Q: What does r2SCAN give for RbCrSe2 (R3m)?
A: The volume is 25 Å³/atom.

Task: estimate the optPBE-vdW result for AlSe2 (C2/m, no. 12).
Answer: volume 23 Å³/atom

Q: What does PBEsol give for ordered BaS0.25Se0.75 (R-3m, no. 166)?
A: The volume is 34 Å³/atom.

Task: estimate the HSE06+D3(BJ) result for TiPtS2Se2 (P-3m1).
Answer: volume 19 Å³/atom

Q: What does r2SCAN give for ordered Mg0.75Zn0.25O (P-6m2, no. 187)?
A: The volume is 11 Å³/atom.

Q: What does HSE06 give for FeCd2Ag (P4/mmm, no. 123) ((001) plane strained biaxially by +1%) (remark: doubtful)?
A: The volume is 18 Å³/atom.

Q: What does HSE06 give for Ni3In2Sn (P6/mmm, no. 191)?
A: The volume is 17 Å³/atom.

Q: What does r2SCAN give for CuHg2InTe4 (Cm, no. 8) ((010) plane strained biaxially by +2.4%)?
A: The volume is 34 Å³/atom.

Q: What does r2SCAN give for MgRuRhSi (F-43m, no. 216)?
A: The volume is 13 Å³/atom.

Q: What does HSE06 give for In4BAs5 (Imm2, no. 44)?
A: The volume is 25 Å³/atom.

Q: What does r2SCAN+D3(BJ) give for AgNCO (Cmcm, no. 63) ((010) plane strained biaxially by -0.8%)?
A: The volume is 15 Å³/atom.

Q: What does r2SCAN give for SrMg3Cd2 (P6/mmm)?
A: The volume is 26 Å³/atom.

Q: What does r2SCAN give for ordered Mg0.2Cd0.4Hg0.4Te (Imm2, no. 44)?
A: The volume is 35 Å³/atom.

Task: estimate the HSE06+D3(BJ) result for SbSe2S3F (P1, no. 1).
Answer: volume 24 Å³/atom

Q: What does HSE06+D3(BJ) give for Hf2TiSe4Te2 (C2/m)?
A: The volume is 24 Å³/atom.

Q: What does PBEsol give for CsErS2 (R-3m, no. 166)?
A: The volume is 28 Å³/atom.

Task: estimate the r2SCAN+rVV10 result for rock-salt cadmium(II) oxide.
Answer: volume 13 Å³/atom
When it is measured, the volume is 12.94 Å³/atom (diffraction).

Task: estimate the LDA result for ScZrN (P-6m2).
Answer: volume 15 Å³/atom

Q: What does HSE06 give for Rb2LiSbCl6 (Fm-3m)?
A: The volume is 28 Å³/atom.

Task: estimate the r2SCAN result for Mn2BiS (C2/m).
Answer: volume 21 Å³/atom

Task: estimate the EAM (force field) result for TaMoNiAl (F-43m).
Answer: volume 16 Å³/atom

Task: estimate the r2SCAN result for ordered Sc0.4In0.4Ga0.2N (R3m, no. 160).
Answer: volume 11 Å³/atom

Q: What does r2SCAN+SOC give for SnGe6C (Cm, no. 8)?
A: The volume is 21 Å³/atom.

Task: estimate the PBEsol result for CoGaGe (P4/nmm, no. 129).
Answer: volume 14 Å³/atom

Task: estimate the LDA result for SrClBr (R-3m, no. 166) ((11-20) plane strained biaxially by +0.5%).
Answer: volume 29 Å³/atom

Q: What does r2SCAN give for matlockite-type BaFBr (P4/nmm, no. 129)?
A: The volume is 25 Å³/atom.
Measurements on BaFBr (P4/nmm) find a volume of 25.20 Å³/atom (diffraction).

Task: estimate the PBEsol result for ordered Rb0.5Na0.5MgAs (P4mm, no. 99).
Answer: volume 26 Å³/atom

Q: What does r2SCAN give for Pt2Pd3 (I4/mmm, no. 139) ((110) plane strained biaxially by +0.5%)?
A: The volume is 15 Å³/atom.

Q: What does r2SCAN+D4 give for ZnGa2SiAs4 (I-42m, no. 121)?
A: The volume is 22 Å³/atom.

Task: estimate the HSE06 result for H4NiO2Br2 (C2/m, no. 12).
Answer: volume 15 Å³/atom

Task: estimate the r2SCAN+rVV10 result for SnIn4Se7 (P-3m1, no. 164).
Answer: volume 26 Å³/atom

Task: estimate the r2SCAN result for Mg2Nb2O7 (C2/m).
Answer: volume 13 Å³/atom